First-principles data

[DFT-PBEsol] CsCl-type LiMg: bulk modulus = 26 GPa
[PET-OMat-S (machine-learned potential)] trigonal AgAuNi₂Pd₂Sn₂ [P3m1], SL with (m, n) = (1, 1): bulk modulus = 84 GPa
[DFT-PBEsol] cubic ScAlO₃ [Pm3̄m]: bulk modulus = 217 GPa [observed: ScAlO3 (orthorhombic perovskite, Pnma): bulk modulus = 218 GPa (298 K)]
[PET-OMAD-S (machine-learned potential)] monoclinic PdPtGeSi [Pm], SL with (m, n) = (1, 1): bulk modulus = 157 GPa
[DFT (LDA)] GaAs: bulk modulus = 76 GPa [observed: bulk modulus = 76.9 GPa (extrapolated to 0 K)]
[PET-OMAD-S (machine-learned potential)] monoclinic ScVSiGe [P2₁], SL with (m, n) = (2, 2): bulk modulus = 127 GPa
[DFT (LDA)] fluorite-type SrCl₂: bulk modulus = 45 GPa [observed: bulk modulus = 36 GPa (fluorite, 298 K, isothermal, from single-crystal constants, Brillouin scattering elastic constants)]
[DFT-PBE] orthorhombic FeSeS [P2₁2₁2], SL with (m, n) = (2, 2): bulk modulus = 126 GPa
[PET-OMat-S (machine-learned potential)] orthorhombic HfZnCd [Imma], SL with (m, n) = (1, 1): bulk modulus = 99 GPa
[GFN1-xTB (tight binding)] orthorhombic InGaPAs [Pmm2], SL with (m, n) = (3, 3): bulk modulus = 65 GPa
[PET-OMat-S (machine-learned potential)] InGaAlAs2Sb [Pmm2], 1 + 1 superlattice: bulk modulus = 52 GPa
[EAM (force field)] rhombohedral FeCoPdNi [R3m]: bulk modulus = 154 GPa
[DFT-PBE] rutile SnO₂: bulk modulus = 176 GPa [observed: bulk modulus = 203 GPa (polycrystal, ultrasonic)]
[MACE-MPA-0 (machine-learned potential)] Al2CO [R3m]: bulk modulus = 150 GPa
[EAM (force field)] monoclinic PtAg₂Au₂ [P2/c], SL with (m, n) = (2, 2): bulk modulus = 150 GPa
[PET-OMat-S (machine-learned potential)] monoclinic Cu₃TeSe [Pm], SL with (m, n) = (2, 2): bulk modulus = 67 GPa
[DFT-PBE] GaP: bulk modulus = 77 GPa [observed: bulk modulus = 88.7 GPa (zincblende)]
[GFN1-xTB (tight binding)] monoclinic Al₂Ga₂P₂AsSb [Cm], SL with (m, n) = (2, 2): bulk modulus = 66 GPa
[PET-OMAD-S (machine-learned potential)] AgAlSeS [P-4], 2 + 2 superlattice: bulk modulus = 64 GPa
[PET-OMat-S (machine-learned potential)] PbGeC2 [P63mc]: bulk modulus = 122 GPa
[PET-OMat-S (machine-learned potential)] monoclinic AlInGa₂Sb₄ [Pc], SL with (m, n) = (2, 2): bulk modulus = 42 GPa
[PET-OMat-S (machine-learned potential)] orthorhombic Ti₄Al₂BiSb [Pmm2], SL with (m, n) = (2, 2): bulk modulus = 91 GPa
[MACE-MPA-0 (machine-learned potential)] monoclinic CoNi₃Al₄Si₄ [P2₁/m], SL with (m, n) = (4, 4): bulk modulus = 134 GPa
[DFT (LDA)] WSeS [P-6m2], 2 + 2 superlattice: bulk modulus = 60 GPa